Simulation summary

Within PBEsol, RbAg$_3$BrICl$_2$ [P4/mmm, No. 123] is found to have a mass per unit volume of 5.301 g/cm3, a mean nearest-neighbor separation of 2.886 Å, a cell parameter a of 5.772 Å, a c-axis length of 6.458 Å and an average nearest-neighbor distance at the 6-coordinate Ag site of 3.000 Å.
Within SevenNet-l3i5 (machine-learned potential), silver antimony selenide (AgSbSe$_2$) [P3m1, No. 156] is found to have a mean atomic volume of 31 Å³ per atom.
Ag$_3$Cu$_2$NiSn$_2$ [Pm, No. 6] was studied in PBEsol, where its mean atomic volume equals 16 Å³ per atom.
Within MACE-MPA-0+D3(BJ) (machine-learned potential), TaNbS$_5$ [P1, No. 1] is found to have a softest optical mode frequency at q = 0 (negative if unstable) of 47.08 1/cm.
Within PBEsol, Hf2TiVO8 [Cm] is found to have a largest atomic spin magnetic moment of 0.926 μ_B.
Within GW (G0W0 from PBE), GaAl2N3 [I-4m2] is found to have a computed minimum direct energy gap of 4.738 eV. Experimentally, GaAl2N3 (alloy, P63mc) has a band gap of 4.87 eV (film, optical transmittance and reflectance).
Within PET-MAD-S 1.6 (machine-learned potential), cubic perovskite CsHgF$_3$ is found to have a formation energy from the elements of -2.2 eV atom⁻¹.
AgH$_4$YO$_4$ [P2/m, No. 10] was studied in MACE-MPA-0+D3(BJ) (machine-learned potential), where its formation energy from the elements equals -1.6 eV atom⁻¹.
bismuth antimonate (BiSbO$_4$) [Cmmm, No. 65] was studied in PBE+D3, where its mean atomic volume equals 15 Å³ per atom. In the lab, BiSbO4 (C2/c) shows a volume of 12.86 Å³/atom (293 K, diffraction).
InAlO$_3$ [Cm, No. 8] was studied in revPBE+D3, where its electron band mass equals 0.25 m_e.
Within PBE, lanthanum tantalate (LaTaO$_4$) [P$\bar{4}$m2, No. 115] is found to have a formation energy from the elements of -2.9 eV atom⁻¹.
Within RPBE, SnGeSi$_2$O$_8$ [Cmm2, No. 35] is found to have a mean atomic volume of 10 Å³ per atom.
CuInS2 [C2/m] was studied in PBEsol, where its DOS within ~0.2 eV of E$_F$ equals 0.302 states/eV per atom and its Fermi velocity averaged over the Fermi surface equals 4.008 10⁵ m/s.
Within r²SCAN, Si4GeSn3 [P2] is found to have a formation energy from the elements of 0.1 eV atom⁻¹.
LiCuB$_2$C$_2$ [Imm2, No. 44] was studied in PET-OMAD-S (machine-learned potential), where its G$_{VRH}$ equals 79.05 GPa, its modulus of elasticity (Hill average) equals 204.0 GPa, its Poisson's ratio (Hill) equals 0.290, its longitudinal sound velocity v$_l$ (polycrystalline) equals 8.212 km s⁻¹, its transverse elastic wave velocity in the polycrystal equals 4.465 km s⁻¹ and its Debye temperature from elastic constants equals 738.3 K.
Within revPBE+D3(BJ), zinc telluride (ZnTe) (under biaxial strain of +2.4% in the (001) plane) is found to have a strain energy E$_s$ of 5.344 meV atom⁻¹ and an average in-plane stress (tensile positive) of 1.350 GPa.
Within MACE-MPA-0+D3(BJ) (machine-learned potential), KBH$_8$O$_7$ [P$\bar{1}$, No. 2] (remark: without LO-TO splitting) is found to have a highest phonon wavenumber at q = 0 (without LO–TO splitting) of 3605 1/cm.
Within LDA, Mg$_4$AuBi$_2$Sb$_3$ [Pm, No. 6] (remark: doubtful) is found to have a DOS within ~0.2 eV of E$_F$ of 0.086 states/eV per atom.
CoCuAl$_2$ [P4/mmm, No. 123] (at p = 7.5 GPa) was studied in PET-OMat-S (machine-learned potential), where its mean atomic volume equals 12 Å³ per atom.
MnPtNi$_6$ [Pmm2, No. 25] was studied in PBEsol, where its magnetic moment equals 0.9 μB/atom.
Within PET-MAD-S 1.6 (machine-learned potential), Sc$_2$InN$_3$ [Immm, No. 71] (at p = 6 GPa) is found to have a softest optical mode frequency at q = 0 (negative if unstable) of 159.4 1/cm.
Al$_2$SeS [P$\bar{6}$m2, No. 187] was studied in PET-MAD-S 1.6+D3(BJ) (machine-learned potential), where its mean atomic volume equals 23 Å³ per atom.
Within PBE+D3(BJ), zinc-blende InP [F-43m] (+1.6% uniaxial strain along [001]) is found to have a mean atomic volume of 26 Å³ per atom. When unstrained InP (F-43m) is measured, the volume is 25.41 Å³/atom (diffraction).
Within SCAN, InAl$_4$P$_5$ [R3m, No. 160] (ε_[0001] = -2%, uniaxial) is found to have an electron band mass of 0.35 m_e.